LaNi3 (R-3m): calculated and measured properties

### Lattice constant c
| source | value | notes |
|---|---|---|
| DFT-PBEsol | 24.63 Å | calculated |
| expt. | 25.01 Å | diffraction |

### Volume
| source | value | notes |
|---|---|---|
| PET-OMat-S (machine-learned potential) | 15.25 Å³/atom | calculated |
| CHGNet 0.3.0 (machine-learned potential) | 15.35 Å³/atom | calculated |
| r²SCAN+rVV10 | 14.81 Å³/atom | calculated |
| DFT-PBE | 15.45 Å³/atom | calculated |
| DFT-PBEsol | 14.62 Å³/atom | calculated |
| DFT-r2SCAN | 15.02 Å³/atom | calculated |
| expt. | 15.56 Å³/atom | diffraction |

### Formation energy
| source | value | notes |
|---|---|---|
| DFT-r2SCAN | -0.257 eV/atom | calculated |
| r²SCAN+rVV10 | -0.26 eV/atom | calculated |
| DFT-PBE | -0.318 eV/atom | calculated |
| DFT-PBEsol | -0.319 eV/atom | calculated |
| expt. | -84.1 kJ/mol, or -0.218 eV/atom | formation enthalpy |

### Lattice constant a
| source | value | notes |
|---|---|---|
| DFT-PBEsol | 4.966 Å | calculated |
| expt. | 5.083 Å | hexagonal |
| expt. | 5.086 Å | diffraction |
| expt. | 5.084 Å | - |